compound	space group	system	observed	functional	remark	result
Al<sub>4</sub>In<sub>2</sub>P<sub>3</sub>Sb<sub>3</sub>	P3m1	-	-	sX-LDA	-	calculated smallest direct gap 0.631 eV
BiZn<sub>4</sub>CsAs<sub>2</sub>	P4/mmm	+2% strain along [001], no Poisson relaxation	-	HSE	doubtful	calculated smallest direct gap 0.205 eV
ZnMgO<sub>2</sub>	P6<sub>3</sub>mc	pressurized to 6 GPa	ZnMgO2 (alloy, P63mc): band gap = 4.5 eV (film)	DSH	-	calculated smallest direct gap 5.020 eV
PbSnZn<sub>2</sub>Mg<sub>2</sub>O<sub>8</sub>	C2/m	at the lattice parameters of Mg<sub>2</sub>Zn<sub>2</sub>SnGeO<sub>8</sub>	-	HSE	-	calculated smallest direct gap 3.296 eV
W4S5Se3	P3m1	-	-	HSE06+D3(BJ)	-	calculated smallest direct gap 1.254 eV
AlGa<sub>2</sub>P<sub>2</sub>As	I-4m2	-	-	DD-RSH-CAM	-	calculated smallest direct gap 2.285 eV
1T-hafnium disulfide	P-3m1	biaxial ε<sub>∥</sub> = +1.5%, (0001) plane	-	PBE0	-	calculated smallest direct gap 3.473 eV
In<sub>5</sub>P<sub>3</sub>As<sub>2</sub>	R3m	-	In5P3As2 (alloy, F-43m): band gap = 0.93 eV (film, 4 K, photoluminescence)	HSE	-	calculated smallest direct gap 0.884 eV
Li<sub>2</sub>NaSb	R3m	at the lattice parameters of NaLi<sub>2</sub>As	-	GGA-PBEsol	doubtful: the gap is so narrow that the bands may be crossed or inverted	calculated smallest direct gap 0.143 eV
WPtBaO<sub>6</sub>	P312	-	-	DD-r²SCANH	-	calculated smallest direct gap 3.977 eV
cubic Ca2Sn	Fm-3m	-2% uniaxial strain along [001]	unstrained Ca2Sn (PbCl2 type, Pnma): band gap = 0.9 eV	TM	-	calculated smallest direct gap 0.598 eV
CdSiN2	I-42d	-1.5% biaxial strain in the (001) plane	-	vdW-DF2	-	calculated smallest direct gap 2.119 eV
PbCs<sub>2</sub>Br<sub>2</sub>At<sub>2</sub>	I4/mmm	pressurized to 1.5 GPa	-	HISS	-	calculated smallest direct gap 2.621 eV
tetragonal scheelite bismuth vanadate	I4<sub>1</sub>/a	(001) plane strained biaxially by +2%, remaining dimensions unchanged	-	r²SCAN+D3(BJ)-ATM	-	calculated smallest direct gap 2.565 eV
AgSb3O6	P2/m	-	-	r²SCAN	-	calculated smallest direct gap 1.481 eV
zinc indium selenide	P-42m	(001) plane strained biaxially by +2%, remaining dimensions unchanged	unstrained ZnIn2Se4 (alloy, I-42m): smallest direct gap = 1.82 eV	LDA	-	calculated smallest direct gap 0.791 eV
BiLaCs<sub>2</sub>S<sub>4</sub>	P2/m	at the lattice parameters of Rb<sub>2</sub>LaBiS<sub>4</sub>	-	HSE	-	calculated smallest direct gap 2.918 eV
Tl<sub>3</sub>SO<sub>4</sub>F	P-43m	at the lattice parameters of Cs<sub>3</sub>SO<sub>4</sub>F	-	mBJ	-	calculated smallest direct gap 4.287 eV
calcium hexafluoroplumbate	R-3	-	-	GGA-PBEsol	doubtful: it relaxed to a cell whose proportions differ from the given one's by over 8%	calculated smallest direct gap 3.774 eV
Ag<sub>4</sub>S<sub>3</sub>O<sub>3</sub>	P1	biaxial ε<sub>∥</sub> = +1%, (100) plane	-	evGW0@r²SCAN	doubtful	calculated smallest direct gap 0.576 eV
Ge<sub>6</sub>Se<sub>2</sub>Te<sub>3</sub>S	C2	-	-	HSE	-	calculated smallest direct gap 0.414 eV
niobium oxyphosphate	P4/nmm	biaxial ε<sub>∥</sub> = +0.8%, (100) plane	-	HSE	-	calculated smallest direct gap 5.242 eV; energy relative to the unstrained cell 1.018 meV/atom; mean in-plane stress, positive in tension 1.642 GPa
GaAl6P7	R3m	on the lattice of GaAl6As7	-	r²SCAN	-	calculated smallest direct gap 2.078 eV
GaKSe<sub>2</sub>	C2/c	biaxial ε<sub>∥</sub> = +0.8%, (001) plane	-	HSE	-	calculated smallest direct gap 3.432 eV
Al2PAs	R-3m	-	-	N12-SX	-	calculated smallest direct gap 1.336 eV
Pb6CdSTe6	R3m	-	-	r²SCAN-L	-	calculated smallest direct gap 0.934 eV
GaIn<sub>3</sub>N<sub>2</sub>As<sub>2</sub>	Cm	-	-	revM11	-	calculated smallest direct gap 4.221 eV
Cu<sub>3</sub>AsS<sub>4</sub>	Pmn2<sub>1</sub>	biaxial ε<sub>∥</sub> = -0.5%, (100) plane	unstrained Cu3AsS4 (Pmn21): smallest direct gap = 1.44 eV (optical and photocurrent spectra)	HSE12s	-	calculated smallest direct gap 1.686 eV; energy relative to the unstrained cell 0.387 meV/atom; mean in-plane stress, positive in tension -0.677 GPa
CuCNSe	P6<sub>3</sub>mc	at the lattice parameters of CuCNS	-	HSE	-	calculated smallest direct gap 3.121 eV
2H-copper aluminum oxide	-	-	-	LDA	-	calculated smallest direct gap 2.481 eV
Be<sub>2</sub>RbF<sub>5</sub>	C2	[001]–[010] shear strain: +6.75%	-	HSE	-	calculated smallest direct gap 9.307 eV; energy relative to the unstrained cell 2.377 meV/atom; shear stress 0.756 GPa
PbCd2SeTe2	Cm	+1.5% uniaxial strain along [010], other dimensions held	-	HSEsol	-	calculated smallest direct gap 2.027 eV